DFT results

Compound	Space group	Functional	Result	lab value
TaFeSi	Pnma, no. 62	DFT-r2SCAN	largest local spin moment inside an integration sphere 2.17 μ_B; mean spin splitting ⟨ΔEs⟩ of the filled bands (topmost 1 eV) 0.081 eV; splitting between spin-up and spin-down bands averaged over the bottom 1 eV of empty states 0.052 eV; energy change from the most favourable altermagnetic order to the most favourable competing order 31 meV per magnetic atom	-
MnAsO2	P-1, no. 2	r²SCAN+U	largest local spin moment inside an integration sphere 3.46 μ_B	-
MnSi(BO3)2	R-3, no. 148	r²SCAN+U	largest local spin moment inside an integration sphere 4.35 μ_B	-
La2FeRuAs2O2	P-4m2	DFT-r2SCAN	largest local spin moment inside an integration sphere 2.70 μ_B	-
TlSr2RuO6	C2/m	DFT-r2SCAN	largest local spin moment inside an integration sphere 1.59 μ_B	-
Ti13Fe2	P-1, no. 2	DFT-r2SCAN	largest local spin moment inside an integration sphere 0.86 μ_B	-
CrMnAl24	C2/m, no. 12	DFT-r2SCAN	largest local spin moment inside an integration sphere 2.01 μ_B	-
RhIrO4	Cmmm, no. 65	DFT-r2SCAN	largest local spin moment inside an integration sphere 0.18 μ_B	-
Sr2LaCu3O6	P4/mmm, no. 123	r²SCAN+U	largest local spin moment inside an integration sphere 0.60 μ_B	-
Hf2Cr4Zn3C3	C2/c, no. 15	DFT-r2SCAN	largest local spin moment inside an integration sphere 1.51 μ_B; energy change from the most favourable altermagnetic order to the most favourable competing order -52 meV per magnetic atom	-
HfMn6Sn6	P6/mmm	DFT-r2SCAN	largest local spin moment inside an integration sphere 3.59 μ_B; energy change from the most favourable altermagnetic order to the most favourable competing order -131 meV per magnetic atom	ordered moment 2.18 μB (powder, for Mn, 2 K, neutron diffraction)
NaNiZr2F11	C2/m, no. 12	r²SCAN+U	largest local spin moment inside an integration sphere 1.77 μ_B	-